When Mo3WS5Se3 [P3m1] (-0.8% biaxial strain in the (0001) plane) is calculated with MACE-MPA-0+D3(BJ) (machine-learned potential), the volume is 18.4 Å³ per atom.

We ran GFN1-xTB (tight binding) on B2NP [P-6m2] (at 2 GPa) (remark: doubtful: it relaxed to a cell whose proportions differ from the given one's by over 8%) and found that its volume is 12.1 Å³ per atom.

We ran PBE+D3(BJ) on SnZnO2 [Pm] and found that its volume is 15.0 Å³ per atom.

When Al3P2As [P3m1] (-2.4% uniaxial strain along [0001]) is calculated with MACE-MPA-0+D3(BJ) (machine-learned potential), the volume is 20.7 Å³ per atom.

We ran PET-OMat-S (machine-learned potential) on MoRh [R-3m] and found that its volume is 14.8 Å³ per atom.

We ran r²SCAN on BaMgF2Cl2 [Cm] and found that its volume is 21.2 Å³ per atom.

We ran GGA-PBEsol on Sr2Mn2O5 [P4/mmm] (started as P4/mmm) (remark: not the ground state) and found that its volume is 12.2 Å³ per atom. As measured, Sr2Mn2O5 (Pbam) has a volume of 12.58 Å³/atom (diffraction).

We ran PET-OMAD-S+D3(BJ) (machine-learned potential) on MoSSe [P3m1] and found that its volume is 17.4 Å³ per atom.

We ran SevenNet-0 (machine-learned potential) on Ag2TaNbO6 [R-3] and found that its volume is 12.6 Å³ per atom.

When NiAs-type chromium monoarsenide is calculated with PET-OMat-S (machine-learned potential), the volume is 16.5 Å³ per atom. As measured, CrAs (Pnma) has a volume of 15.57 Å³/atom (diffraction).

When famatinite-type Cu3AsSe4 is calculated with PET-OMat-S (machine-learned potential), the volume is 22.1 Å³ per atom.

When Ba2AlTaO6 (barium aluminum tantalate) [Fm-3m] is calculated with GGA-PBE, the volume is 13.0 Å³ per atom.